| Compound | Space group | System | Functional | Remark | Result | experiment |
|---|---|---|---|---|---|---|
| CaSiAs<sub>2</sub> | I-42d, no. 122 | - | r²SCAN | - | E<sub>form</sub> -0.70 eV/atom | - |
| Ruddlesden-Popper dibarium stannate | I4/mmm, no. 139 | under biaxial strain of -1.6% in the (001) plane | GGA-PBEsol | - | static ε<sub>r</sub> 18.3 | - |
| zinc blende gallium(III) antimonide | F-43m, no. 216 | under biaxial strain of +1.6% in the (111) plane | GGA-PBEsol | without LO-TO splitting | ω<sub>max</sub>(Γ) 217 cm^-1 | unstrained GaSb (zinc blende, F-43m): highest zone-centre phonon = 225.6 cm⁻¹ (Raman scattering) |
| TaWMo2S8 | P3m1 | +0.5% biaxial strain in the (0001) plane | LDA | - | DOS near E<sub>F</sub> (about ±0.4 eV) 0.185 states/eV per atom | - |
| YAlPAs | R3m, no. 160 | - | HSE | - | E<sub>form</sub> -0.89 eV/atom | - |
| PbSi<sub>2</sub>CGe<sub>2</sub> | P3m1, no. 156 | under biaxial strain of +3% in the (11-20) plane | WC | - | DOS near E<sub>F</sub> (about ±0.2 eV) 0.088 states/eV per atom; E<sub>strain</sub> 18.78 meV atom⁻¹; average in-plane normal stress (+ tensile, − compressive) 4.555 GPa | - |
| NbFe<sub>2</sub>In | Fm-3m, no. 225 | under biaxial strain of -1% in the (110) plane | MACE-MPA-0 (machine-learned potential) | - | mean atomic volume 14.7 Å³/atom | - |
| Sr<sub>2</sub>TiRuO<sub>6</sub> | I4/m, no. 87 | - | LDA | - | DOS near E<sub>F</sub> (about ±0.2 eV) 0.486 states/eV per atom; spin polarization around the Fermi energy -9.67 %; max. atomic spin moment m<sub>s</sub> 0.798 μ_B | - |
| YV2Al4 | I4/mmm | - | GGA-PBEsol | - | mean atomic volume 16.5 Å³/atom | - |
| Cs2K2OBr2 | I4/mmm | - | SevenNet-l3i5 (machine-learned potential) | - | C<sub>44</sub> 0.62 GPa; isotropic Poisson ratio (VRH) 0.360 | - |
| MgIr<sub>2</sub>Sn<sub>2</sub> | P-3m1, no. 164 | under biaxial strain of -1.5% in the (11-20) plane | HSE | - | calculated VBM–CBM gap 0.00 eV | - |
| YCo<sub>3</sub>B<sub>2</sub> | P6/mmm, no. 191 | - | HSE | without LO-TO splitting | ω<sub>max</sub>(Γ) 588 cm^-1 | - |
| TaMo2C | P63/mmc | - | GGA-PBEsol | - | mean atomic volume 13.8 Å³/atom | - |
| GaAlB<sub>2</sub>Sb<sub>4</sub> | Amm2, no. 38 | - | PET-OMAD-S (machine-learned potential) | - | E<sub>form</sub> 0.27 eV/atom | - |
| MgHg<sub>2</sub>S<sub>3</sub> | Cc, no. 9 | under uniaxial strain of +3.6% in the [010] direction, other dimensions fixed | HSE | - | calculated VBM–CBM gap 1.49 eV | - |
| BaAl<sub>4</sub>GeSi<sub>2</sub> | P4/mmm, no. 123 | - | HSE | - | mean atomic volume 21.6 Å³/atom | - |
| SrMg<sub>2</sub>H<sub>6</sub> | P-31m, no. 162 | - | r²SCAN | - | unit-cell edge length a 5.138 angstrom; c 5.114 angstrom; density ρ 2.020 g/cm^3; average nearest-neighbor distance 1.997 angstrom; average distance d<sub>avg</sub> from Mg to the 6 nearest atoms 1.943 angstrom | - |
| TiVCo2Sb2 | P-4m2 | - | r²SCAN | - | lowest optical-branch frequency at the BZ center (negative for an imaginary mode) 94.01 cm^-1 | - |
| InAlPAs | R3m, no. 160 | under biaxial strain of +0.5% in the (0001) plane | N12 | - | E<sub>strain</sub> 0.539 meV atom⁻¹; average in-plane normal stress (+ tensile, − compressive) 0.779 GPa | - |
| AlIn<sub>2</sub>Se<sub>2</sub>P<sub>2</sub> | C2/m, no. 12 | - | HSE03 | - | DOS near E<sub>F</sub> (about ±0.2 eV) 0.272 states/eV per atom | - |
| A15 Cr<sub>3</sub>Ge | - | -3% biaxial (001) strain at constant perpendicular cell length | r²SCAN | - | lowest optical-branch frequency at the BZ center (negative for an imaginary mode) 168.0 cm^-1 | - |
| ZnSb<sub>2</sub>S | R3m, no. 160 | - | GAM | doubtful | average electronic part of the relative permittivity 10.21; n<sub>avg</sub> (long-wavelength limit, mean over directions) 3.195 | - |
| Rh<sub>7</sub>Pt | Fm-3m, no. 225 | - | HSE | doubtful: it includes the strain energy of another functional's geometry | E<sub>form</sub> 0.00 eV/atom | - |
| WMoVC<sub>3</sub> | P-6, no. 174 | - | LDA | - | DOS near E<sub>F</sub> (about ±0.2 eV) 0.488 states/eV per atom | - |